First-principles data

Q: What does SevenNet-0 (machine-learned potential) give for TiNb2C3 in Immm?
A: The volume per atom is 11.0 Å³ per atom.

Task: estimate the GGA-PBEsol result for HfSi2GeO8 in P-1.
Answer: average distance between Hf and its 6 nearest neighbours 2.038 Å

Task: estimate the MACE-MPA-0 (machine-learned potential) result for the Na2SeO (110) surface in P4/mmm (6.2 Å thick film).
Answer: surface energy 0.36 J/m^2

Task: estimate the GGA-PBEsol result for GeCN2O in Cc.
Answer: calculated band gap 4.02 eV

Task: estimate the LDA result for the Ga_Zn defect (site 2 of 2) in MgZnO2 in P3m1 (x_Ga = 25%).
Answer: calculated occupied-unoccupied gap 0.000 eV

Task: estimate the r²SCAN result for a neutral O interstitial in TaW3Si8 in P4/mmm (24-atom cell).
Answer: largest atomic shift in the host crystal 0.214 Å

As measured, bulk Sb2SeTe2 (alloy, R-3m) has a band gap of 0.24 eV (300 K, infrared transmission).
Task: estimate the LAK result for a two-dimensional crystal of Sb2SeTe2 in R3m (1 ML).
Answer: calculated band gap 0.93 eV

Task: estimate the GGA-PBEsol result for the In2AlAs2Sb (010) surface in Imm2 (4.3 Å thick film).
Answer: calculated direct band gap 0.974 eV

Task: estimate the GGA-PBE result for the (110) surface of YSc2N3 in I4/mmm (6.9 Å film).
Answer: electron affinity χ 3.01 eV

Q: What does GGA-PBE give for the (11-20) surface of NiPd in R-3m (6.7 Å film)?
A: The mean nearest-neighbour distance is 2.518 Å, the slab thickness d between the centres of the outermost atoms is 5.420 Å and the minimum interatomic distance is 2.404 Å.

Q: What does r²SCAN give for the W_Mo defect in ZrMoN2 in P-6m2 (x_W = 25%)?
A: The lattice parameter a is 3.640 Å, the c-axis lattice parameter is 4.453 Å, the doped-site bond distance d_avg, averaged over the 5 nearest neighbours is 2.097 Å and the per-atom volume change ΔV/V_0 is 0.057 %.

Q: What does GGA-PBE give for La3Si2 in P4/mbm?
A: The electronic density of states near the Fermi level (within about 0.4 eV) is 1.042 states/eV per atom.

Task: estimate the r²SCAN result for rhombohedral cadmium metastannate.
Answer: volume per atom 13.1 Å³ per atom

Task: estimate the LDA result for Mg4ZnO5 in Immm (remark: without LO-TO splitting).
Answer: ω_max(Γ) 628 cm⁻¹

Task: estimate the GGA-PBEsol result for the NiCu2Al (110) surface in F-43m (8.1 Å thick film).
Answer: electronic density of states near the Fermi level (within about 0.2 eV) 0.411 states/eV per atom

Task: estimate the LDA result for the (001) face of bismuth orthophosphate (BiPO4) in Cmcm (14.4 Å thick film) (remark: doubtful: it includes the strain energy of another functional's geometry).
Answer: surface energy 0.48 J/m^2

Q: What does GGA-PBEsol give for the P_C defect in Si3CGe2 in I-4m2 (1 out of 5)?
A: The lattice parameter a is 3.685 Å, the c-axis lattice parameter is 15.50 Å, the doped-site bond distance d_avg, averaged over the 4 nearest neighbours is 2.423 Å and the per-atom volume change ΔV/V_0 is 3.457 %.

Task: estimate the RPBE result for Ge3As4 in P-43m.
Answer: incompressibility 43 GPa

Task: estimate the GGA-PBE result for the (0001) surface of LiZn3 in P63/mmc (6.6 Å film).
Answer: mean nearest-neighbour distance 2.744 Å, slab thickness d between the centres of the outermost atoms 4.804 Å and minimum interatomic distance 2.713 Å

Task: estimate the HSE06 result for PbSnO2 in P4mm.
Answer: calculated band gap 1.23 eV

Q: What does HSE06@PBE give for the SnSiO4 (100) surface in P-42_1m (9.1 Å thick film)?
A: The calculated direct band gap is 3.586 eV.

Task: estimate the GGA-PBE result for Mo substituting for Nb in HfTaNbC3 in I4mm (1 in 5).
Answer: electronic density of states near the Fermi level (within about 0.4 eV) 0.319 states/eV per atom

Task: estimate the r²SCAN+D3(BJ) result for the Al_Mo defect (site 2 of 4) in Mo4SSe7 in P3m1 (1 out of 12) (remark: doubtful: the moment doesn't fit the electron count, so bands are partly filled on this k-mesh).
Answer: total spin moment m_s of the cell 1.934 μ_B and largest on-site spin moment 0.697 μ_B

In the lab, bulk CdSe (sphalerite, F-43m) shows a band gap of 1.7 eV (300 K, direct).
Task: estimate the PBE+D4 result for the (110) surface of zinc-blende CdSe in F-43m (4.3 Å film).
Answer: calculated direct band gap 1.961 eV

Task: estimate the GGA-PBE result for the CeFeCoGe2 (100) surface in I-4m2 (4.0 Å thick film) (remark: doubtful).
Answer: calculated band gap 0.00 eV

Task: estimate the r²SCAN result for the neutral P_i defect in gallium monophosphide (GaP) in R-3m (28-site supercell).
Answer: total spin moment m_s of the cell 1 μ_B and largest on-site spin moment 0.164 μ_B

Q: What does GGA-PBE give for the CoCuAl (110) surface in F-43m (5.9 Å thick film) (remark: doubtful)?
A: The magnetization M is 0.27 μB/atom.

Q: What does mBJ give for the neutral N_i defect in InAl4N5 in R-3m (40-site supercell)?
A: The total spin moment m_s of the cell is 1 μ_B and the largest on-site spin moment is 0.267 μ_B.

Q: What does r²SCAN give for the (110) surface of quaternary Heusler VFeCoAl in F-43m (4.0 Å film) (remark: doubtful)?
A: The magnetization M is 0.32 μB/atom.

Task: estimate the GGA-PBE result for a (10-10)-cut slab of aluminium (Al) (ca. 7 Å thick, outermost aluminum exchanged for ruthenium).
Answer: spin polarisation near the Fermi level -19.71 % and largest on-site spin moment 0.342 μ_B

Task: estimate the r²SCAN result for Pd4SeS7 in R3 (remark: doubtful: the average over energy may be far from the value at the Fermi level itself, and can even change the other way).
Answer: electronic density of states near the Fermi level (within about 0.4 eV) 0.538 states/eV per atom

Task: estimate the GGA-PBEsol result for the TiCoCuAl (110) surface in P4mm (9.9 Å thick film).
Answer: surface energy 1.88 J/m^2